In the lab, unstrained SiO2 (rutile (stishovite), P42/mnm) shows a highest zone-centre phonon of 967 cm⁻¹ (Raman scattering).
Task: estimate the GGA-PBEsol result for high cristobalite (SiO<sub>2</sub>) (+0.5% isotropic strain within the (111) plane) (remark: without LO-TO splitting).
Answer: highest phonon wavenumber at q = 0 (without LO–TO splitting) 1175 cm-1

Task: estimate the r²SCAN result for ordered Si<sub>0.5</sub>Ge<sub>0.25</sub>Sn<sub>0.25</sub> (R3m) (remark: without LO-TO splitting).
Answer: highest phonon wavenumber at q = 0 (without LO–TO splitting) 390 cm-1

Task: estimate the GGA-PBE result for ordered In<sub>0.75</sub>Ga<sub>0.25</sub>As (P-43m) (in the unit cell of In<sub>3</sub>GaSb<sub>4</sub>) (remark: doubtful; without LO-TO splitting).
Answer: highest phonon wavenumber at q = 0 (without LO–TO splitting) 146 cm-1

Task: estimate the PET-OMAD-S (machine-learned potential) result for VTaSe<sub>5</sub> (Pm) (remark: doubtful: it relaxed to a cell whose proportions differ from the given one's by over 8%; without LO-TO splitting).
Answer: highest phonon wavenumber at q = 0 (without LO–TO splitting) 431 cm-1

Q: What does GFN1-xTB (tight binding) give for TiS<sub>2</sub> (P-3m1) (under biaxial strain of +1.5% in the (0001) plane, other dimensions fixed) (remark: doubtful: it relaxed to a cell whose proportions differ from the given one's by over 8%; without LO-TO splitting)?
A: The highest phonon wavenumber at q = 0 (without LO–TO splitting) is 304 cm-1.

Q: What does PET-MAD-S 1.6 (machine-learned potential) give for Pb4CI4 (I4/mmm) (remark: without LO-TO splitting)?
A: The highest phonon wavenumber at q = 0 (without LO–TO splitting) is 312 cm-1.

Q: What does Tersoff (force field) give for ordered Ge<sub>0.625</sub>Si<sub>0.375</sub> (P3m1) (+1% isotropic strain within the (0001) plane) (remark: without LO-TO splitting)?
A: The highest phonon wavenumber at q = 0 (without LO–TO splitting) is 433 cm-1.

Task: estimate the SevenNet-0 (machine-learned potential) result for Zn<sub>3</sub>BeS<sub>4</sub> (P3m1) (remark: without LO-TO splitting).
Answer: highest phonon wavenumber at q = 0 (without LO–TO splitting) 575 cm-1